AlB7N8 (P3m1), -1% biaxial strain in the (0001) plane
functional: GGA-PBEsol
remark: without LO-TO splitting
highest zone-center phonon: 1263 cm-1

BeHg₇SSe₇ (P3m1)
functional: PET-MAD-S 1.6+D3(BJ) (machine-learned potential)
remark: without LO-TO splitting
highest zone-center phonon: 530 cm-1

cubic strontium ferrate(IV)
functional: PET-OMat-S (machine-learned potential)
remark: without LO-TO splitting
highest zone-center phonon: 522 cm-1
measured: highest zone-centre phonon = 559 cm⁻¹ (cubic perovskite, 300 K, far-infrared ellipsometry)

Cs₂PbSe₂O₈ (R3̄m), in the Rb₂PbSe₂O₈ lattice
functional: r²SCAN
remark: without LO-TO splitting
highest zone-center phonon: 929 cm-1

Cd₄ZnS₂Te₃ (R3m)
functional: r²SCAN
remark: without LO-TO splitting
highest zone-center phonon: 285 cm-1

PdSi2 (Pnnm)
functional: HSE
remark: without LO-TO splitting
highest zone-center phonon: 447 cm-1

Mo₂N (dimolybdenum nitride) (P3̄1m), in the Ta₂N lattice
functional: PET-MAD-S 1.6 (machine-learned potential)
remark: without LO-TO splitting
highest zone-center phonon: 581 cm-1

Cs₂AuCl (Cmcm)
functional: DFT-LDA
remark: without LO-TO splitting
highest zone-center phonon: 154 cm-1

CaGa₂SiN₄ (I4̄2m), pressurized to 3 GPa
functional: GGA-PBEsol
remark: without LO-TO splitting
highest zone-center phonon: 843 cm-1

MgCu₂SnTe₃Se (Cm)
functional: GGA-PBEsol
remark: without LO-TO splitting
highest zone-center phonon: 277 cm-1

CaMg₅Se₆ (C2/m), (100) plane strained biaxially by +1%, remaining dimensions unchanged
functional: r²SCAN
remark: without LO-TO splitting
highest zone-center phonon: 313 cm-1

GeHf₂Te₃ (P3̄m1)
functional: HSE
remark: without LO-TO splitting
highest zone-center phonon: 181 cm-1